{"formula": "GeHfN8Si4", "sg": "I-4, tetragonal", "xc": "GFN1-xTB (tight binding)", "remark": "doubtful: the cell and its end members may not have kept one structure", "energy of mixing ΔE_mix (reference states: GeSi2N4 and HfSi2N4, both in space group I-42d) [meV per atom]": -128.0}
{"formula": "GaInO6Sc2", "sg": "R3, rhombohedral", "xc": "PBEsol", "remark": "doubtful", "m_h* (harmonic average over directions) [m₀]": 1.468}
{"formula": "(010) C54 Si2Ti surface", "sg": "Fddd, orthorhombic", "case": "4.1 Å slab", "xc": "PBEsol", "avg. NN distance r_NN [Å]": 2.459, "separation of the film's two opposite outermost atomic planes [Å]": 3.015, "shortest interatomic distance [Å]": 2.436}
{"formula": "(100) CoNiRuSi6 surface", "sg": "Imm2, orthorhombic", "case": "3.8 Å slab", "xc": "PET-OMat-S (machine-learned potential)", "surface energy [J/m²]": 1.39}
{"formula": "SrCu2Sb2", "sg": "P4/nmm", "case": "(100) surface, 4.5 Å film", "xc": "PBEsol", "work function φ [eV]": 3.89}
{"formula": "(111) cubic Rb2S surface", "case": "13.6 Å slab", "xc": "r²SCAN", "electron affinity [eV]": 0.77}
{"formula": "4H-SnS2", "sg": "P63mc", "case": "sheet, 2 layers", "observed": "SnS2 (P-3m1): electron affinity 4.2 eV", "xc": "HSE06@PBE", "electron affinity [eV]": 5.04}
{"formula": "(0001) α-quartz O2Si surface", "case": "7.4 Å slab", "observed": "bulk O2Si (P42/mnm): optical gap 8.75 eV (single crystal, 290 K, optical absorption threshold)", "xc": "HSE06@PBE", "calculated E_g (direct) [eV]": 5.436}
{"formula": "CuSe", "sg": "P4/nmm, tetragonal", "xc": "LDA", "electronic DOS in a window of about ±0.2 eV centered on the Fermi energy [states/eV per atom]": 0.671, "average electron speed at the Fermi level [10⁵ m/s]": 4.815}
{"formula": "C2HfSi2Zr3", "sg": "Pm, monoclinic", "xc": "r2SCAN+D3(BJ)", "remark": "doubtful: it includes the strain energy of another functional's geometry", "E_f [eV per atom]": -0.53}
{"formula": "Hf3N5Zr2", "sg": "Immm, orthorhombic", "xc": "PET-MAD-S 1.6 (machine-learned potential)", "Hill-averaged shear modulus G_H [GPa]": 129.8, "VRH Young's modulus [GPa]": 325.3, "ν_VRH": 0.253}
{"formula": "(010) beta-P2W surface", "case": "22.4 Å slab", "xc": "LDA", "remark": "doubtful: it includes the strain energy of another functional's geometry", "surface energy [J/m²]": 1.83}
{"formula": "SnGeSeTe", "sg": "Pmc21", "xc": "GLLB-SC", "m_h* (harmonic average over directions) [m₀]": 0.332}
{"formula": "SSb4SeTe4", "sg": "C2/m, monoclinic", "xc": "PET-OMat-S+D3(BJ) (machine-learned potential)", "cell volume per atom [Å³ per atom]": 29.5}
{"formula": "GaInTe2", "sg": "P2/m, monoclinic", "case": "O_i^{×}, 24-atom cell, μ_i = μ_i(pure element)", "xc": "SevenNet-l3i5 (machine-learned potential)", "defect formation energy [eV]": -1.24}
{"formula": "MoN", "sg": "P3m1, trigonal", "case": "P_N, 1 out of 18", "xc": "LDA", "electronic DOS in a window of about ±0.4 eV centered on the Fermi energy [states/eV per atom]": 0.538}
{"formula": "(100) S2Sc2Se surface", "sg": "I-4m2, tetragonal", "case": "5.7 Å slab", "xc": "LDA", "surface energy [J/m²]": 0.65}
{"formula": "(001) rutile GeO2 surface", "sg": "P42/mnm, tetragonal", "case": "4.4 Å slab", "observed": "bulk GeO2 (rutile, P42/mnm): band gap 4.68 eV (10 K, optical absorption)", "xc": "HSE06@PBE", "calculated energy band gap [eV]": 2.07}
{"formula": "Ge3Si5", "sg": "Cm", "case": "neutral Ge-on-Si antisite (site 1 of 5), 32-atom cell", "xc": "HSE06", "calculated largest E_g near the Fermi energy [eV]": 1.130, "calculated HOMO-LUMO energy gap ΔE_HL [eV]": 1.130}
{"formula": "PtS4Sn", "sg": "C2/m, monoclinic", "case": "two-dimensional crystal, layer count 2", "xc": "vdW-DF", "electron affinity [eV]": 5.29}
{"formula": "MoSe3TeW", "sg": "P3m1, trigonal", "case": "V_W^{×}, 24-atom supercell", "xc": "LDA", "remark": "doubtful: the moment doesn't fit the electron count, so bands are partly filled on this k-mesh", "total spin moment m_s of the cell [μB]": 0.736, "maximum local spin moment [μB]": 0.112}
{"formula": "tetragonal O3W", "sg": "P4/nmm, tetragonal", "case": "Cu_i^{×}, 32-atom supercell", "xc": "PBEsol", "largest host-atom relaxation distance [Å]": 0.060}
{"formula": "Hf2Li6O7", "sg": "C2/c, monoclinic", "case": "Ti_Hf, 1 out of 4", "xc": "PBE", "calculated largest E_g near the Fermi energy [eV]": 3.158, "calculated HOMO-LUMO energy gap ΔE_HL [eV]": 3.158}
{"formula": "Ge4S2SeTe", "sg": "Pm", "xc": "rev-vdW-DF2", "lattice parameter a [Å]": 4.450, "length of lattice vector b [Å]": 3.866, "c [Å]": 10.95, "lattice angle β of the conventional cell [deg]": 90.19}